AgAuIn2 in P-3m1, no. 164 / OFR2 / theoretical band-gap energy 0.00 eV
KRhSe2 in R3m, no. 160 / PBEsol+SOC / harmonic average of the effective mass of holes over crystal directions 1.389 mₑ
Pt7Pd in Fm-3m, no. 225 / PET-OMat-S (machine-learned potential) (remark: without LO-TO splitting) / top zone-centre optical mode 200 cm⁻¹
ZnTiO3 in P-1, +2% biaxial strain in the (001) plane / SevenNet-0 (machine-learned potential) / strain energy 3.991 meV atom⁻¹ / average in-plane stress (σxx + σyy)/2 (tensile > 0) 2.153 GPa
Y3Sc2InN6 in C2/m, no. 12, under uniaxial strain of +1.2% in the [010] direction / DFT-PBEsol (remark: doubtful) / relative permittivity εr (electronic contribution, averaged over directions) 10.42 / long-wavelength index of refraction (isotropic average) 3.227
Mg3ZnSe4 in R-3m, no. 166 / optB86b-vdW / formation enthalpy -1.08 eV atom⁻¹
Ga2Al2PSb3 in R3m, no. 160 / PET-OMat-S (machine-learned potential) / atomic volume 27.8 Å3/atom
In7P2As2Sb3 in R3m, no. 160, under uniaxial strain of -2.4% in the [0001] direction / DFT (r2SCAN) / cell length a 4.441 Å / lattice parameter c 74.04 Å / density 5.439 g/cc / mean nearest-neighbor separation 2.641 Å / smallest first-neighbour distance of phosphorus 2.537 Å / maximum first-shell bond length around phosphorus 2.655 Å
In5P2As3 in Cm, no. 8, under an applied pressure of 3 GPa / PET-OMAD-S (machine-learned potential) / atomic volume 25.8 Å3/atom
BeCdZn3Se5 in Imm2, no. 44 / DFT-PBEsol / bulk modulus K 65 GPa
tellurium(IV) oxide in C2, no. 5, +1.5% (100) biaxial strain / PET-OMAD-S+D3(BJ) (machine-learned potential) (remark: doubtful: it relaxed to a cell whose proportions differ from the given one's by over 8%) / atomic volume 14.5 Å3/atom [expt.: unstrained TeO2 (P41212): volume = 14.70 Å³/atom (diffraction)]
Ba2SnSbO6 in Fm-3m, no. 225 / DFT (r2SCAN) / formation enthalpy -2.37 eV atom⁻¹
platinum digermanide in Pnnm, no. 58 / SG4 / atomic volume 17.3 Å3/atom [expt.: volume = 17.39 Å³/atom (diffraction)]
ZrPtCuAl in F-43m, no. 216 / rSCAN (remark: doubtful: it includes the strain energy of another functional's geometry) / formation enthalpy -0.80 eV atom⁻¹
Na2CdOTe in P4/mmm, no. 123 / vdW-DF2 / elastic tensor component C44 26.98 GPa / Poisson's ratio from the Hill-averaged bulk and shear moduli 0.269 / longitudinal acoustic velocity (polycrystalline average) 3.882 km/s / transverse sound velocity vt of the polycrystalline aggregate 2.182 km/s / Debye temperature derived from elastic moduli 260.8 K
LiPdGa2 in Fm-3m / RPA@r2SCAN / formation enthalpy -0.54 eV atom⁻¹
Ti6HfNb2In3 in Cmmm, no. 65, +2.4% (001) biaxial strain / DFT (r2SCAN) / average DOS within approximately ±0.4 eV of the Fermi level 1.132 states/eV per atom / strain energy 8.892 meV atom⁻¹ / average in-plane stress (σxx + σyy)/2 (tensile > 0) 3.274 GPa
CsPbCO3F in P-6m2, no. 187 / DFT-PBEsol / formation enthalpy -1.86 eV atom⁻¹
Mn3N in P6_322, no. 182 / PBEsol+SOC (remark: not the ground state) / net magnetization 0.63 μ_B/atom
Nb6VPt in Pm-3, no. 200 / DFT (r2SCAN) / average DOS within approximately ±0.2 eV of the Fermi level 1.234 states/eV per atom
MgIn2S4 in I-42m / PET-OMat-S+D3(BJ) (machine-learned potential) / Voigt–Reuss–Hill shear modulus 17.42 GPa / modulus of elasticity (Hill average) 44.79 GPa / elastic tensor component C11 50.60 GPa / elastic tensor component C12 35.91 GPa / elastic tensor component C13 25.58 GPa / elastic tensor component C33 43.05 GPa
ZrIrGe in P-6m2, no. 187 / DFT (r2SCAN) / formation enthalpy -0.87 eV atom⁻¹
VCuAl in I4mm, no. 107 / DFT-PBEsol / frequency of the lowest Γ-point optical mode (negative values denote imaginary frequencies) 189.0 cm⁻¹ / phonon resistivity ρph perpendicular to c at T = 300 K 21.48 uOhm cm / 300 K lattice-scattering resistivity along c 41.51 uOhm cm / EPC constant λ 0.288 / electronic MFP λe (T = 300 K) 5.810 nm
tantalum monoarsenide in I4_1md, no. 109 / hybrid DFT (HSE06) / atomic volume 17.2 Å3/atom